Ga5P4As (space group R3m); DFT (PBE); calculated band gap 1.1 eV [expt.: Ga5P4As (alloy, F-43m): band gap 2.2 eV (300 K)]